DFT results

SnSSe, two-dimensional (2D) nanosheet
functional: HSE06
remark: doubtful
IP: 6.83 eV

W3CsCl9 in P-3, trigonal, -1.6% biaxial strain in the (0001) plane
functional: PBEsol
atomic volume: 26.6 Å³/atom

GeBiSbTe4, two-dimensional (2D) nanosheet
functional: PBEsol
theoretical VBM–CBM gap: 0.38 eV

Sn2LaKO6 in Amm2, orthorhombic, on the lattice of KLaTi2O6
functional: PBEsol
static dielectric constant κ: 20.5

CuAu-ordered Ga0.5In0.5P in P-4m2, tetragonal
functional: LDA
ΔHf: -0.29 eV atom⁻¹

WO3 (tungstia) in Pm-3m, cubic
functional: rSCAN
theoretical VBM–CBM gap: 0.57 eV
expt.: WO3 (monoclinic, P21/c): band gap = 2.61 eV (powder, UV-vis diffuse reflectance)

rutile SnO2 in P42/mnm
functional: PBE0@PBE
theoretical VBM–CBM gap: 3.69 eV
expt.: band gap = 3.7 eV (rutile)

ordered AlP0.75As0.25 in Cm, monoclinic, +3.6% biaxial strain in the (001) plane
functional: PBE
elastic strain energy: 23.39 meV atom⁻¹
mean biaxial stress (tension positive): 4.713 GPa